When MgPb2S2Se (Immm) (biaxial ε∥ = -3.6%, (001) plane) is calculated with PBE, the longest Mg–X distance (X = first-shell neighbor) is 2.838 angstrom and the εzz (z normal to the (001) plane) is 2.753 %. When Cu4Ni (R-3m) (+2.4% uniaxial strain parallel to [0001]) is calculated with PET-OMat-S (machine-learned potential), the strain energy Es is 4.430 meV/atom and the σ_uniaxial (tensile > 0) is 5.088 GPa. When Al2O3 (R3m) (+1.5% biaxial strain in the (0001) plane, other dimensions held) is calculated with SevenNet-l3i5 (machine-learned potential), the lowest Γ-point phonon frequency excluding acoustic modes (imaginary reported as negative) is 206.3 cm-1. In the lab, NaO (P-62m) shows a volume of 12.40 Å³/atom (diffraction). We ran r2SCAN on sodium peroxide (NaO) (Pm-3m) and found that its average volume per atom is 10.9 Å³/atom. When MoPdSi (F-43m) is calculated with PBE (remark: without LO-TO splitting), the top zone-centre optical mode is 240 cm-1. In the lab, MoSi2 (P6222) shows a = 4.59, c = 6.55 Å (β, hexagonal) and a density of 6.29 g/cm³ (C40, hexagonal, X-ray). When beta-molybdenum disilicide is calculated with PBEsol, the length of lattice vector a is 4.573 angstrom, the c-axis lattice parameter is 6.565 angstrom, the mass density is 6.373 g cm⁻³ and the average nearest-neighbor distance is 2.551 angstrom. When In2AsSb (C222) (-0.5% uniaxial strain along [100]) is calculated with PBEsol, the average volume per atom is 24.4 Å³/atom. As measured, unstrained CsGeCl3 (R3m) has a highest zone-centre phonon of 237 cm⁻¹ (powder, unpolarised Raman). When rhombohedral cesium germanium trichloride (+1.5% uniaxial deformation along [1-100], cell otherwise fixed) is calculated with PBE (remark: without LO-TO splitting), the top zone-centre optical mode is 231 cm-1. We ran SevenNet-0 (machine-learned potential) on NbTi2SnO8 (Imm2) and found that its average volume per atom is 11.6 Å³/atom. We ran LDA on hcp gold and found that its ⟨vF⟩ is 12.24 10⁵ m/s. When C4GeSi3 (P3m1) (+1.5% uniaxial deformation along [0001], cell otherwise fixed) is calculated with GFN1-xTB (tight binding), the directional harmonic mean hole mass ⟨1/mh*⟩⁻¹ is 0.922 mₑ, the strain energy Es is 3.387 meV/atom and the σ_uniaxial (tensile > 0) is 6.174 GPa. When AgW (Cmmm) is calculated with r2SCAN, the average volume per atom is 16.6 Å³/atom. When CdSe3Zn2 (P3m1) (+1.5% uniaxial deformation along [11-20], cell otherwise fixed) is calculated with GLLB-SC, the computed Eg is 1.59 eV. When Fe3Ga2Mn3 (Amm2) is calculated with LDA (remark: doubtful: it includes the strain energy of another functional's geometry), the E_f is -0.06 eV per atom. When AlHg3 (I4/mmm) is calculated with revTPSS (remark: doubtful: it includes the strain energy of another functional's geometry), the E_f is 0.11 eV per atom. When CoNi5O6 (P-3m1) (+2.4% (0001) biaxial strain, out-of-plane dimension fixed) is calculated with PBEsol, the average nearest-neighbor distance is 2.094 angstrom, the smallest first-neighbour distance of cobalt is 2.126 angstrom and the longest Co–X distance (X = first-shell neighbor) is 2.126 angstrom. We ran mBJ on NbO6Pb2Y (P4/mmm) (remark: doubtful) and found that its average electron effective mass is 0.61 mₑ. When ZnGeN2 (Pna21) is measured, the highest zone-centre phonon is 785.9 cm⁻¹ (single crystal, polarized micro-Raman). When zinc germanium nitride (ZnGeN2) (R3m) is calculated with MACE-MPA-0 (machine-learned potential) (remark: without LO-TO splitting), the top zone-centre optical mode is 712 cm-1. When S2Se2TaW (P3m1) is calculated with PBE+D3(BJ), the N(E) within ~0.2 eV of EF is 0.428 states/eV per atom. When Al2O6ScY (I-42m) is calculated with PBEsol, the mass density is 4.880 g cm⁻³, the average nearest-neighbor distance is 1.936 angstrom, the length of lattice vector a is 5.142 angstrom, the c-axis lattice parameter is 7.305 angstrom and the mean distance between the scandium site and the 12 closest atoms is 2.586 angstrom. When B3Pt4 (C2/c) is calculated with PET-OMat-S (machine-learned potential), the K0 is 204 GPa. We ran PET-MAD-S 1.6+D3(BJ) (machine-learned potential) on Rb2TaNbS6 (Fm-3m) (on the lattice of K2TaNbS6) (remark: without LO-TO splitting) and found that its top zone-centre optical mode is 475 cm-1. When C2TaTi (P2/m) (+1.5% uniaxial deformation along [001], cell otherwise fixed) is calculated with r2SCAN, the average nearest-neighbor distance is 2.187 angstrom, the smallest first-neighbour distance of titanium is 2.176 angstrom and the longest Ti–X distance (X = first-shell neighbor) is 2.237 angstrom. When CHf4N3 (I4/mmm) (at 12 GPa) is calculated with r2SCAN, the relative volume variation is -3.888 %. When Fe5Mo2P6W3 (Cm) is calculated with PBE, the length of lattice vector a is 12.61 angstrom, the cell parameter along the b axis is 5.214 angstrom, the c-axis lattice parameter is 8.879 angstrom and the lattice angle β of the conventional cell is 134.7 deg. When yttrium orthoaluminate (YAlO3) (R32) (using the ScAlO3 cell parameters) is calculated with PBE (remark: doubtful), the directional harmonic mean hole mass ⟨1/mh*⟩⁻¹ is 1.596 mₑ. When GaSe (P-6m2) is measured, the volume is 24.14 Å³/atom (diffraction). When epsilon-gallium(II) selenide is calculated with PBE+D3(BJ), the average volume per atom is 24.4 Å³/atom. We ran LDA on a 2D form of germanium diselenide (GeSe2) (using the TiSe2 cell parameters) (remark: doubtful) and found that its N(E) within ~0.2 eV of EF is 0.357 states/eV per atom. We ran PBE on S4Sr3Te3Zr2 (I4mm) (using the Ba3Zr2S4Te3 cell parameters) and found that its average nearest-neighbor distance is 2.741 angstrom and its avg. 1NN shell distance (Sr site) is 3.533 angstrom. We ran PBE+rVV10L on GeSb2Se2Te2 (R3m) and found that its E_f is -0.19 eV per atom. When TiC (Fm-3m) (on the lattice of HfC) is calculated with PBEsol (remark: without LO-TO splitting), the top zone-centre optical mode is 326 cm-1. When AlCu2InO4 (P-3m1) (+3.6% uniaxial deformation along [1-100], cell otherwise fixed) is calculated with PBE (remark: without LO-TO splitting), the top zone-centre optical mode is 695 cm-1.